[r²SCAN] Sc2O3 (Pbca, No. 61), biaxial ε∥ = +2.4%, (100) plane (remark: doubtful: the result may have an error that comes from the set-up or the analysis): effective mass of electrons = 2.67 mₑ
[r²SCAN] Mn7Co (I4/mmm, No. 139): electronic DOS in a window of about ±0.2 eV centered on the Fermi energy = 0.821 states/eV per atom, spin polarization around the Fermi energy = -14.31 %, highest spin moment of any atom = 2.879 Bohr magnetons
[r2SCAN-L] Cr5B3 (I4/mcm, No. 140), 6 GPa: V/N = 8.9 Å^3/atom [measured: Cr5B3 (I4/mcm) at ambient pressure: volume = 9.18 Å³/atom (diffraction)]
[HSE] IrCo2AgAl4 (R-3m, No. 166) (remark: doubtful: the cells may be in different spin or electronic states, so their differences needn't come from the stated change): V/N = 13.0 Å^3/atom
[r²SCAN] NbMoSi2C4 (P3m1, No. 156), P3m1 configuration, 30% heteroatomic pairs (remark: doubtful: the average over energy may be far from the value at the Fermi level itself, and can even change the other way): electronic DOS in a window of about ±0.4 eV centered on the Fermi energy = 0.418 states/eV per atom
[HSE] AuNiSn (P-62m, No. 189), (11-20)-plane biaxial strain: +1.6%, cell clamped out of plane: electronic DOS in a window of about ±0.2 eV centered on the Fermi energy = 0.451 states/eV per atom
[LDA] Sc2AsTe (R-3m, No. 166): electronic DOS in a window of about ±0.2 eV centered on the Fermi energy = 0.446 states/eV per atom, average electron speed at the Fermi level = 4.869 10⁵ m/s
[HSE06+D3(BJ)] C12Br8N4S2 (C2/m, No. 12) (remark: doubtful: it includes the strain energy of another functional's geometry): ΔHf = 0.39 eV per atom
[r2SCAN+D3(BJ)] GeBi6Te10 (R-3m, No. 166), biaxial ε∥ = -2.4%, (0001) plane: strain perpendicular to the (0001) plane = 2.544 %
[PET-OMat-S (machine-learned potential)] Sc3Te2Se2 (C2/m, No. 12): ΔHf = -1.47 eV per atom
[SevenNet-l3i5 (machine-learned potential)] Ta2Ni3 (P4/nmm, No. 129), biaxial ε∥ = +1%, (001) plane: V/N = 13.7 Å^3/atom
[CAM-B3LYP] C5H4N2O3S2 (P-1, No. 2), (001)-plane biaxial strain: -3.6%, cell clamped out of plane: calculated minimum direct band gap = 6.089 eV
[mBJ] SrB2PtO6 (R-3), -3.6% biaxial strain in the (0001) plane: effective mass of electrons = 2.11 mₑ
[LDA (VWN)] CeCoSi (P4/nmm), +1.5% uniaxial strain along [001]: net spin moment = 0.00 Bohr magnetons per atom
[rSCAN] ordered GeSe0.75Te0.25 (Pm, No. 6), under uniaxial strain of -1.6% in the [010] direction: calculated minimum direct band gap = 0.950 eV
[PET-MAD-S 1.6 (machine-learned potential)] Li2TiF6 (P42/mnm), +2.4% biaxial strain in the (100) plane: V/N = 10.9 Å^3/atom [measured: unstrained Li2TiF6 (P42/mnm): volume = 10.64 Å³/atom (diffraction)]
[r2SCAN+D3(BJ)] C18H14N2S4 (P2_1/c, No. 14), biaxial ε∥ = -0.5%, (100) plane: calculated VBM–CBM gap = 2.36 eV
[rev-vdW-DF2] ZrSn2PtSe8 (P2/m), at 4 GPa: V/N = 22.9 Å^3/atom
[GGA-PBEsol] Nb2Mn3Pd (P6_3/mmc, No. 194) (remark: without LO-TO splitting): maximum zone-center phonon frequency (no LO-TO splitting) = 313 cm^-1
[rev-vdW-DF2] Ti2Pt2Se5Te3 (P3m1, No. 156): electronic DOS in a window of about ±0.4 eV centered on the Fermi energy = 0.538 states/eV per atom
[SevenNet-l3i5 (machine-learned potential)] Pb2AlNbO6 (Fm-3m, No. 225): Voigt–Reuss–Hill shear modulus = 78.25 GPa, polycrystalline Young's modulus (Hill) = 203.4 GPa, elastic stiffness coefficient c11 = 253.2 GPa, elastic stiffness coefficient c12 = 127.0 GPa, elastic stiffness coefficient c44 = 90.38 GPa, Hill-averaged Poisson ratio = 0.299
[LDA] TiSi3C4 (Amm2, No. 38) (remark: doubtful: it includes the strain energy of another functional's geometry): ΔHf = -0.10 eV per atom
[HSE] monoclinic fergusonite LuNbO4: calculated minimum direct band gap = 5.322 eV
[vdW-DF-C09] KAgHgS2 (P-1, No. 2): calculated VBM–CBM gap = 0.49 eV
[r²SCAN] Hf2NbGeO8 (Cmmm, No. 65) (remark: doubtful: a missing or small moment may come from starting with too little spin, or none): electronic DOS in a window of about ±0.4 eV centered on the Fermi energy = 0.144 states/eV per atom
[HSE] FeSi5 (I4/mcm, No. 140), with the lattice vectors of FeGa5: calculated VBM–CBM gap = 0.00 eV
[r²SCAN] Sn2Cd3Se2Te3 (C2/m, No. 12), with the lattice vectors of Sn2Ge3Se2Te3: mean distance to the closest neighbouring atom = 2.917 Å, mean distance between the cadmium site and the 6 closest atoms = 2.978 Å
[r²SCAN] BaNbSb2O8 (P-3m1, No. 164): V/N = 18.1 Å^3/atom
[SOGGA11] Ni2CuSn (Fm-3m, No. 225), under uniaxial strain of +3% in the [110] direction: V/N = 14.3 Å^3/atom [measured: unstrained Ni2CuSn (Fm-3m): volume = 13.05 Å³/atom (diffraction)]
[HSEsol] InSb (R-3m, No. 166): calculated VBM–CBM gap = 0.00 eV [measured: InSb (cubic, F-43m): band gap = 0.18 eV (300 K)]
[PET-OMAD-S (machine-learned potential)] ZrTa3Pt2Ge4 (P1, No. 1), P1 configuration, 50% heteroatomic pairs: V/N = 16.6 Å^3/atom
[HSE] RbVBr6 (F-43m, No. 216): volumetric mass density = 3.452 g cm⁻³, mean distance to the closest neighbouring atom = 2.586 Å, unit-cell parameter a = 10.58 Å, mean distance between the rubidium site and the 12 closest atoms = 3.748 Å